Calculated properties

* Cu2CdGeSTe3 (Cm): r²SCAN cell volume per atom 26 Å3/atom
* RuAl (ruthenium monoaluminide) (P4/mmm): PET-OMAD-S (machine-learned potential) cell volume per atom 13 Å3/atom; vs experimental value: RuAl (Pm-3m): volume = 13.39 Å³/atom (diffraction)
* V2CO (I41/amd): HSE06 cell volume per atom 9 Å3/atom
* KTlI2 (R3m): GGA-PBEsol cell volume per atom 42 Å3/atom
* ordered Mo0.5W1.5IrCu (C222): MACE-MPA-0 (machine-learned potential) cell volume per atom 15 Å3/atom
* MoBiAs (Cmc21): PET-MAD-S 1.6 (machine-learned potential) cell volume per atom 21 Å3/atom
* In2SSeTe (Cm): r²SCAN cell volume per atom 32 Å3/atom
* Mo2Al3 (P4/m): LDA cell volume per atom 15 Å3/atom
* half-Heusler YPdSb, -2.4% biaxial strain parallel to (001): r²SCAN+SOC cell volume per atom 23 Å3/atom
* TiRuGa (Imma): r²SCAN+SOC cell volume per atom 15 Å3/atom
* Au3Ag (I4/mmm): optB86b-vdW cell volume per atom 17 Å3/atom
* PVO4 (I41/amd): SevenNet-l3i5 (machine-learned potential) cell volume per atom 10 Å3/atom; vs experimental value: PVO4 (Cmcm): volume = 10.65 Å³/atom (diffraction)
* Ni2AuSn2 (P3m1), under 6 GPa pressure: MACE-MPA-0 (machine-learned potential) cell volume per atom 17 Å3/atom
* SrCa2F6 (P-31m), +1.6% biaxial strain parallel to (0001): HISS cell volume per atom 17 Å3/atom
* Pb5S4Se (R3m): MACE-MPA-0 (machine-learned potential) cell volume per atom 31 Å3/atom
* MgS (magnesium monosulfide) (P42/mnm), +1% biaxial strain parallel to (110): PET-MAD-S 1.6+D3(BJ) (machine-learned potential) cell volume per atom 24 Å3/atom; vs experimental value: unstrained MgS (Fm-3m): volume = 17.61 Å³/atom (diffraction)
* Ti3Co2IrAl6 (Cmmm): HSE06 cell volume per atom 14 Å3/atom
* Rb3AgMg4Sb4 (I4mm): PET-OMAD-S (machine-learned potential) cell volume per atom 32 Å3/atom
* TiTaCr4 (F-43m), +2% biaxial strain in the (110) plane: LDA cell volume per atom 13 Å3/atom
* ordered Ga0.8Al0.2P0.6As0.4 (R3m): GGA-PBEsol cell volume per atom 21 Å3/atom
* wurtzite GaAs (P63mc): GGA-PBEsol cell volume per atom 23 Å3/atom; vs experimental value: GaAs (F-43m): volume = 22.59 Å³/atom (diffraction)
* Pt5Mg (P4/mmm): GGA-PBEsol cell volume per atom 15 Å3/atom
* GaAl2Sb3 (P3m1), under 2 GPa pressure: PET-OMAD-S (machine-learned potential) cell volume per atom 28 Å3/atom
* BaMnGa2Ge (P4/mmm), +1.2% biaxial strain parallel to (100): r²SCAN cell volume per atom 21 Å3/atom